Calculated properties

At the B3LYP level, barium metaniobate [Pmma] ((001) plane strained biaxially by -1.2%) shows a theoretical E_gap of 3.60 eV. Experimentally, unstrained BaNb2O6 (C2221) has a band gap of 3.77 eV (powder, diffuse reflectance). According to PBEsol+D3(BJ)+SOC, CaInSn intermetallic [P6₃/mmc] (at a pressure of 1 GPa) has a theoretical E_gap of 0.00 eV. At the HSE06 level, CuCo₇ intermetallic [P6̄m2] (remark: doubtful: the cell isn't fully relaxed) shows a theoretical E_gap of 0.00 eV. At the DD-r2SCANH level, InAl6BN8 [P3m1] shows a theoretical E_gap of 3.30 eV. According to PBEsol+DMFT, HfCoCu₄ intermetallic [F4̄3m] has a theoretical E_gap of 0.00 eV. At the HSE06 level, Rb₂CuAgHfTe₄ [C222] (at a pressure of 1 GPa) shows a theoretical E_gap of 2.06 eV. According to PBEsol, Ta2Nb2Ir5 [Immm] has a theoretical E_gap of 0.00 eV. At the HSE06 level, Ti₃Al₃CN₅ [P3m1] shows a theoretical E_gap of 0.00 eV. At the r2SCAN level, the strontium calcium tin oxide SrCaSn₂O₆ [Pmn2₁] shows a theoretical E_gap of 2.87 eV. At the r2SCAN-L level, antiperovskite Sc3InN [Pm-3m] (+2.4% biaxial strain in the (111) plane, other dimensions held) shows a theoretical E_gap of 0.00 eV. According to HSE06, lime (CaO) (-2.4% strain applied along the [110] axis) has a theoretical E_gap of 5.23 eV. Experimentally, unstrained CaO (Fm-3m) has a band gap of 7.0 eV. According to PBEsol, the magnesium zinc gallium oxide MgZnGa₄O₈ [Amm2] has a theoretical E_gap of 2.17 eV. In experiments on MgZnGa4O8 (alloy, Fd-3m), the band gap is 4.75 eV (optical absorption). At the PBEsol level, FeNi₅ intermetallic [Cmmm] shows a theoretical E_gap of 0.00 eV. At the OFR2 level, Ag₈Cd intermetallic [I4/mmm] shows a theoretical E_gap of 0.00 eV. According to DSH, Ca₂SeF₂ [P3̄m1] (with the lattice vectors of Ca₂SF₂) has a theoretical E_gap of 5.19 eV. According to M08-SO, MoO3-II [P21/m] (-1.5% uniaxial strain along [100]) has a theoretical E_gap of 6.01 eV. In the lab, MoO3 (Pnma) shows a band gap of 3.1 eV (n-type).